Calculated properties

DD-RSH-CAM gives Na substituting for Sc (site 1 of 2) in Sc2S3 [Fddd] (1 in 16) (remark: doubtful: the moment doesn't fit the electron count, so bands are partly filled on this k-mesh) a theoretical largest gap near EF of 1.806 eV, a theoretical energy of the lowest unoccupied state relative to the highest occupied state of 0.000 eV, a total spin magnetic moment of the cell of 1 μ_B and a largest local magnetic moment (spin contribution) of 0.170 μ_B. In the lab, Sc2S3 (Fddd) shows an optical gap of 2.53 eV (at an unstated temperature, by diffuse reflectance, on a powder).
HSE predicts that a neutral Nb monovacancy (V(Nb)) in TiNbGa6 [P4/mmm, #123] (32 atoms/cell) has a D(E) averaged from about 0.4 eV below to about 0.4 eV above EF of 0.219 states/eV per atom.
r²SCAN predicts that a (110) slab of NiCu3 [P4/mmm, #123] (t_film = 3.5 Å) has a WF of 4.8 eV.
r²SCAN gives a neutral Si monovacancy (V(Si)) in chromium monosilicide (CrSi) [P4/nmm, #129] (32 atoms/cell) a D(E) averaged from about 0.4 eV below to about 0.4 eV above EF of 0.453 states/eV per atom.
EAM (force field) gives NiCu5Al6 [Cmmm, #65] (remark: doubtful: it relaxed to a cell whose proportions differ from the given one's by over 8%) a lowest zone-center optical phonon frequency (negative if imaginary) of -59.30 cm^-1.
SCAN+rVV10 predicts that SrNiCu2 [R-3m, #166] has a theoretical band gap of 0.0 eV.
GGA-PBEsol predicts that a (11-20) slab of PdAg [P-6m2, #187] (t_film = 7.0 Å) has a WF of 4.5 eV.
HSE predicts that neutral antisite Ag on the Al sublattice (Ag(Al)) in ordered Ag3Ga0.5Al0.5 [P4/mmm, #123] (relative to the pure elements, supercell of 32 atoms) (remark: doubtful: it includes the strain energy of another functional's geometry) has a formation enthalpy of 0.1 eV.